Computed values

Q: What does r²SCAN give for Ba₂PdPt₂ in Cmce?
A: The net magnetization is 0.00 μB per atom.

Task: estimate the r²SCAN result for Ba₂O₆RhTa in P3̄m1.
Answer: net magnetization 0.00 μB per atom

Q: What does GGA-PBE give for PbPt₂ in Fd3̄m?
A: The net magnetization is 0.00 μB per atom.

Q: What does r²SCAN give for F₆MgNb in P4/m (remark: the magnetic order is undecided)?
A: The net magnetization is 0.12 μB per atom.

Q: What does r²SCAN give for LaPbSbTh in R3m?
A: The net magnetization is 0.00 μB per atom.

Task: estimate the r²SCAN result for BaOs2Si2 in I4/mmm.
Answer: net magnetization 0.00 μB per atom

Task: estimate the r²SCAN result for InNaO₇P₂ in P2₁/c.
Answer: net magnetization 0.00 μB per atom

Task: estimate the r2SCAN+rVV10 result for LaBiOSe2 in P4/nmm.
Answer: net magnetization 0.00 μB per atom

Task: estimate the r2SCAN+D4 result for BrLaN in C2/m.
Answer: net magnetization 0.00 μB per atom

Q: What does r2SCAN+rVV10 give for O₅SnTe in P2₁/c?
A: The net magnetization is 0.00 μB per atom.

Q: What does GGA-PBE give for V3Pt in Pm-3m?
A: The net magnetization is 0.00 μB per atom.

Q: What does r2SCAN+rVV10 give for S₄TaZr in P2/m?
A: The net magnetization is 0.00 μB per atom.

Task: estimate the r²SCAN result for Ca₂S₄Ti in Cmmm.
Answer: net magnetization 0.00 μB per atom

Task: estimate the r²SCAN result for NiRhSb₂Te₂ in Pm.
Answer: net magnetization 0.00 μB per atom

Q: What does r²SCAN give for CIPS (copper indium phosphorus sulfide) in Cc?
A: The net magnetization is 0.00 μB per atom.

Task: estimate the r²SCAN result for GaNdSi in I4₁md (remark: 4f moments left out).
Answer: net magnetization 0.00 μB per atom
Experiment gives GaNdSi (tetragonal alpha-ThSi2 type, Ga/Si disordered, I41/amd) a saturation moment per atom of 0.9667 μB (single crystal, 2 K, VSM magnetisation).

Task: estimate the GGA-PBE result for Cu3Sb4Se8 in Pm.
Answer: net magnetization 0.00 μB per atom

Q: What does r2SCAN+rVV10 give for WAlB in Cmcm?
A: The net magnetization is 0.00 μB per atom.

Task: estimate the r²SCAN result for clinocervantite (antimony dioxide).
Answer: net magnetization 0.00 μB per atom

Task: estimate the r²SCAN result for Al₂LaPt₂ in P4/nmm.
Answer: net magnetization 0.00 μB per atom

Task: estimate the GGA-PBEsol result for W2ReSi6 in Immm.
Answer: net magnetization 0.00 μB per atom

Task: estimate the r²SCAN result for thenardite (Na2SO4) in Fddd.
Answer: net magnetization 0.00 μB per atom

Task: estimate the vdW-DF3-opt2 result for GeO in Pca21.
Answer: net magnetization 0.00 μB per atom

Task: estimate the r2SCAN+D4 result for ordered Ge₀.₆Si₀.₄Te in Cm.
Answer: net magnetization 0.00 μB per atom

Q: What does r²SCAN give for CdSe₄Y₂ in P2/c?
A: The net magnetization is 0.00 μB per atom.

Q: What does r²SCAN give for Cl₄K₂Sr in I4̄2d?
A: The net magnetization is 0.00 μB per atom.

Task: estimate the r2SCAN+rVV10 result for 1T-germanium disulphide in P3̄m1.
Answer: net magnetization 0.00 μB per atom

Task: estimate the HSE06+D3 result for Be₂CuGaSe₄ in I4̄2m.
Answer: net magnetization 0.00 μB per atom

Task: estimate the r2SCAN+rVV10 result for AlH₄I₃Sr₂ in P2₁.
Answer: net magnetization 0.00 μB per atom

Q: What does r²SCAN give for MnP-type molybdenum monoarsenide?
A: The net magnetization is 0.00 μB per atom.

Q: What does r2SCAN+rVV10 give for sulvanite Cu3VS4 in P-43m?
A: The net magnetization is 0.00 μB per atom.

Task: estimate the r²SCAN result for chalcopyrite copper thiogallate in I4̄2d.
Answer: net magnetization 0.00 μB per atom